Calculated properties

C6H2B2Cl2Se4 (space group P-1)
functional: r²SCAN+D3(BJ)
volume per atom: 19.1 Å^3/atom

Bi3PS3Te3 (space group Pm)
functional: r²SCAN+rVV10
volume per atom: 29.0 Å^3/atom

YNiIn (space group Pnma)
functional: PET-OMat-S (machine-learned potential)
volume per atom: 20.3 Å^3/atom

Zn3Sn3Se5Te (space group C2/m)
functional: PBEsol
volume per atom: 23.2 Å^3/atom

Co2IrNi3Ga2 (space group P-4m2)
functional: CHGNet 0.3.0 (machine-learned potential)
remark: doubtful: it relaxed to a cell whose proportions differ from the given one's by over 8%
volume per atom: 11.9 Å^3/atom

alpha-lead(IV) oxide
functional: MACE-MPA-0 (machine-learned potential)
volume per atom: 14.4 Å^3/atom
lab value: volume = 13.49 Å³/atom (diffraction)

SrSc2TiO6 (space group P4/mmm)
functional: r2SCAN
volume per atom: 12.5 Å^3/atom

Ag3NbSeTe3 (space group R3m)
functional: HSE06
volume per atom: 33.1 Å^3/atom

Au2CuSnTe4 (space group I-42m)
functional: HSE06
volume per atom: 30.4 Å^3/atom

In5GaP4Sb2 (space group Cm)
functional: r2SCAN
volume per atom: 27.6 Å^3/atom

Mg4PdZn2 (space group R-3m)
functional: r2SCAN
volume per atom: 18.5 Å^3/atom

C24H18N6 (space group P-1)
functional: PET-OMat-S+D3(BJ) (machine-learned potential)
volume per atom: 10.1 Å^3/atom
lab value: volume = 10.20 Å³/atom (298 K, diffraction)

Zr3Ru (space group Pm-3n)
functional: r2SCAN
volume per atom: 19.8 Å^3/atom

Be2Ag4SiGeSe8 (space group Amm2)
functional: PET-MAD-S 1.6 (machine-learned potential)
volume per atom: 22.7 Å^3/atom

Sc5GaP6 (space group P4/mmm)
functional: PET-OMAD-S (machine-learned potential)
volume per atom: 18.0 Å^3/atom

TiW8 (space group I4/mmm)
functional: PBEsol
volume per atom: 15.6 Å^3/atom

Y2TaNbO8 (space group P-1)
functional: MACE-MPA-0 (machine-learned potential)
volume per atom: 12.7 Å^3/atom

C6H12N2PdS4 (space group P-1), ε_biax = -3% in the (100) plane
functional: r²SCAN+rVV10
volume per atom: 10.8 Å^3/atom

C5H6N2O5 (space group P-1), ε_biax = -2.4% in the (001) plane
functional: rVV10
volume per atom: 8.9 Å^3/atom
lab value: unstrained C5H6N2O5 (P-1): volume = 9.51 Å³/atom (298 K, diffraction)

NbW5Mo (space group Fmm2), ε_biax = +0.75% in the (001) plane
functional: PET-MAD-S 1.6 (machine-learned potential)
volume per atom: 16.4 Å^3/atom

PbCa2NP (space group P4/mmm)
functional: r2SCAN
volume per atom: 21.8 Å^3/atom

WAs (space group Pnma)
functional: PET-OMAD-S (machine-learned potential)
volume per atom: 16.0 Å^3/atom

MnFeIr2Co2In2 (space group I222)
functional: SevenNet-0 (machine-learned potential)
volume per atom: 14.6 Å^3/atom

VSiC2 (space group P3m1), +1% strain applied along the [11-20] axis
functional: MACE-MPA-0 (machine-learned potential)
volume per atom: 11.1 Å^3/atom

Pd4Cu3Sn2 (space group C2/m)
functional: HISS
volume per atom: 15.0 Å^3/atom

Zr6RuRh (space group I4/mmm)
functional: r²SCAN+rVV10
volume per atom: 19.9 Å^3/atom

4Hb-tantalum(IV) sulfide (space group P6_3/mmc)
functional: r²SCAN+D3(BJ)
volume per atom: 19.2 Å^3/atom
lab value: TaS2 (Fmm2): volume = 35.06 Å³/atom (diffraction)

cadmium selenide (space group P4_2/mnm)
functional: HSE06
volume per atom: 30.5 Å^3/atom
lab value: CdSe (P63mc): volume = 28.05 Å³/atom (diffraction)

1T-zirconium ditelluride (space group P-3m1), +1% strain applied along the [11-20] axis
functional: rev-vdW-DF2
volume per atom: 30.1 Å^3/atom

Sc2S2Te (space group Immm)
functional: r2SCAN
volume per atom: 25.2 Å^3/atom

Ge2Si11C (space group Imm2)
functional: PBEsol
volume per atom: 18.7 Å^3/atom

Nb8CuNi3Pt12 (space group R-3m)
functional: r2SCAN
volume per atom: 15.6 Å^3/atom